Simulation summary

Compound	Symmetry	System	Method	Remark	Result	measured
niobium tungsten tin sulfide (NbW2SnS8)	P-6m2, #187	P-on-S substitution (P_S) (site 2 of 4), 1 in 24	DFT-LDA	doubtful: it includes the strain energy of another functional's geometry	substitutional energy 2.46 eV	-
(1 0 0)-oriented ZrSiO4 surface	I-4m2, #119	3.8 Å film	HSE06@PBE	-	valence band maximum below the vacuum level 8.57 eV	-
GeSb2SeTe3	-	sheet	GGA-PBE	doubtful	conduction band minimum below the vacuum level 5.17 eV	-
tungsten molybdenum silicide (W2MoSi6)	C222, #21	(0 0 1) face, 13.2 Å film	PET-OMAD-S+D3(BJ) (machine-learned potential)	-	surface energy σ 2.81 J m⁻²	-
Ag5In3 intermetallic	P-3m1, #164	(11-20) face, 6.2 Å film	DFT-LDA	doubtful: it includes the strain energy of another functional's geometry	surface energy σ 0.92 J m⁻²	-
palladium telluride (PdTe2)	Pa-3, #205	(0 0 1) face, 16.9 Å film	GGA-PBE	-	surface energy σ 0.23 J m⁻²	-
BN	Fmm2	neutral B vacancy, 24-atom cell, N-rich	DFT-LDA	doubtful: it includes the strain energy of another functional's geometry	energy of formation 7.18 eV	-
4H-NbSe2	P-6m2, #187	I-on-Se substitution (I_Se) (site 2 of 4), 1 in 24	GFN1-xTB (tight binding)	-	D(E) averaged from about 0.4 eV below to about 0.4 eV above E_F 1.005 states/eV per atom	-
WZr3S2Se6	P3m1	-	r²SCAN	-	D(E) averaged from about 0.4 eV below to about 0.4 eV above E_F 0.157 states/eV per atom	-
(1 1 0)-oriented B2 ScAg surface	Pm-3m, #221	14.4 Å film	GGA-PBEsol	-	vacuum work function 3.69 eV	-
CoPd	R-3m	(11-20) surface, 7.9 Å film	MACE-MPA-0 (machine-learned potential)	-	surface energy σ 1.65 J m⁻²	-
Ta4N4SeS3	I4mm, #107	neutral S vacancy defect (v_S) (next to 4 N, 4 S and 5 Ta), 24-atom cell	GGA-PBEsol	-	average nearest-neighbor outward relaxation at the defect site -0.060 Å; max. displacement of host atoms 0.217 Å	-
AgGaAsBr	Cc, #9	-	SevenNet-0 (machine-learned potential)	-	E_f -0.29 eV per atom	-
Pt3S2Se4	P3m1, #156	-	PBE+D3(BJ)	-	cell parameter a 3.709 Å; unit cell dimension c 14.26 Å	-
In4GaSb5	Imm2	(100) surface, 6.8 Å film	PW91	-	valence band maximum below the vacuum level 4.50 eV	-
ZnTiAs2S8	C2	sheet, 2 layers	r²SCAN	-	conduction band minimum below the vacuum level 5.54 eV	-
rhombohedral K2Sn2O3	-	-	r²SCAN	-	atomic volume 21.3 Å³ per atom	volume = 21.28 Å³/atom (diffraction)
VW intermetallic	Cmmm, #65	Ti-on-vanadium substitution (Ti_V), 25% Ti	r²SCAN	-	D(E) averaged from about 0.4 eV below to about 0.4 eV above E_F 1.015 states/eV per atom	-
fcc Pt	-	neutral B interstitial defect (B_i), 27-atom cell	GGA-PBE	-	max. displacement of host atoms 0.092 Å	-
barium strontium titanium oxide (BaSrTi2O6)	Amm2, #38	-	GGA-PBE	-	calculated E_gap 1.82 eV	Ba0.5Sr0.5TiO3 (alloy, Pm-3m): optical gap = 3.05 eV (film, spin-coated at 5500 rpm on Si(100), annealed 850 C, reflectance Tauc plot)
SrGaGeH	P3m1	-	SevenNet-0+D3(BJ) (machine-learned potential)	-	highest zone-center phonon frequency of the computed cell 790.7 cm⁻¹	-
Ge2SeTe	Cm	(010) surface, 12.1 Å film	WC	-	conduction band minimum below the vacuum level 4.11 eV	-
D024 HfPt3	P63/mmc, #194	Nb-on-Hf substitution (Nb_Hf) (site 1 of 2), 1 in 8	r2SCAN+rVV10	-	D(E) averaged from about 0.4 eV below to about 0.4 eV above E_F 0.244 states/eV per atom	-
(0 1 0)-oriented GaAlAsP surface	Cm, #8	17.7 Å film	HSE06@PBE	-	calculated E_g^dir 2.209 eV	-